Simulation summary

V-Cr-Ni compound V6Cr5Ni (space group Immm) by r²SCAN → shortest V–Cr distance 2.52 Å, shortest V–Ni distance 2.54 Å
C6H6N2O3 (space group P-1) by r2SCAN+rVV10 → mean atomic volume 9 A^3/atom; vs observed: volume = 9.87 Å³/atom (150 K, diffraction)
Sc-Zn-Ga compound Sc2Zn3Ga3 (space group Pmmm) by r²SCAN → 400–700 nm absorption cross section per volume of a sphere in water in the small-particle limit 12 μm²/μm³, 700–1350 nm absorption cross section per volume of a sphere in water in the small-particle limit 5.3 μm²/μm³
Y-Pd-Ga compound YPdGa (space group P-62m) by r²SCAN → worst-axis resistivity scaling figure of merit ρ0 × λ 18.3 ×10⁻¹⁶ Ω m²
BaAg2GaTe4 (barium silver gallium telluride) (space group I-42m) by r2SCAN+rVV10 → unscreened Drude plasma energy 1.94 eV, minimum unscreened ħω_p over polarizations 1.45 eV, lowest plasmon energy 12.79 eV, solar absorptance of an opaque sample 72 %, luminous transmittance of a 10 nm thick film 59 %, bandwidth of hyperbolic dispersion 0.00 eV
C12H16N6NiO2S2 (space group P-1) by r2SCAN+rVV10 → average Ni Bader charge 1.36 e, average C Bader charge 0.45 e, average O Bader charge -1.23 e, average N Bader charge -1.34 e, average H Bader charge 0.21 e, average S Bader charge 0.13 e
SrCu4F12 (space group Im-3) by r²SCAN → strontium electric field gradient (Vzz) -2.15 ×10²¹ V/m², EFG asymmetry parameter η at the Sr site 0.82, absolute value of the nuclear quadrupole coupling constant of strontium 15.9 MHz, highest ν_NQR(Sr) 2.50 MHz, copper electric field gradient (Vzz) -14.3 ×10²¹ V/m², EFG asymmetry parameter η at the Cu site 0.02
C10H10Cu3N4O12 (space group P21/c) by r2SCAN+rVV10 → electron effective mass along b 11 m₀, effective mass of electrons along the crystallographic a axis 15 m₀, out-of-plane (⊥ ab) electron effective mass m* 21 m₀
Cs3Ca2Br7 (cesium calcium bromide) (space group I4/mmm) by r2SCAN + SOC → valence-band spin splitting Δv 0.00 meV, spin-splitting parameter α of the valence band 0.00 eV Å, SOC-induced conduction-band spin splitting 0.00 meV, SOC-induced spin-splitting parameter α (conduction band) 0.00 eV Å
chromium silicon telluride (space group R-3) by r2SCAN+rVV10 → K/μ 1.59, longitudinal elastic wave velocity (vl) 3.20 km s⁻¹, speed of sound (transverse waves) 1.87 km s⁻¹, average elastic wave velocity vm 2.08 km s⁻¹, TD 204 K, theoretical minimum κL 0.42 W m⁻¹ K⁻¹; vs observed: Debye temperature = 254 K (trigonal layered van der Waals, calorimetric, low-temperature heat capacity)
Ag3IrF6 (silver iridium fluoride) (space group P21/c) by r²SCAN → mean Bader basin volume V_Bader of Ag 18.4 Å3, mean Bader basin volume V_Bader of Ir 13.7 Å3, mean Bader basin volume V_Bader of F 12.3 Å3
Mg-Ru-Al compound MgRu2Al2 (space group P4/mbm) by r²SCAN → average Mg Bader charge 1.59 e, average Ru Bader charge -2.47 e, average Al Bader charge 1.67 e
K2Pa2S5 (space group Cmce) by r2SCAN+rVV10 → potassium electric field gradient (Vzz) -1.81 ×10²¹ V/m², EFG asymmetry parameter η at the K site 0.78, absolute value of the nuclear quadrupole coupling constant of potassium 2.64 MHz, highest ν_NQR(K) 1.45 MHz
C28H22CuN8O6 (space group P-1) by r2SCAN+rVV10 → magnetic polarization J 0.019 T
LaCo2Sb2 (lanthanum cobalt antimonide) (space group P4/nmm) by r²SCAN → C11 176 GPa, C12 61.7 GPa, C13 79.8 GPa, C33 171 GPa, C44 50.6 GPa, C66 45.9 GPa
Hf2ZrPt4Sb4 (hafnium zirconium platinum antimonide) (space group I-42m) by r2SCAN shifted to the HSE06 gap → long-wavelength index of refraction 3.84, high-frequency dielectric constant 14.8, n at 589 nm 5.14, zero-frequency electronic birefringence Δn(0) 0.060, birefringence at 589 nm 0.128, direct absorption edge (α = 1 μm⁻¹) 1.87 eV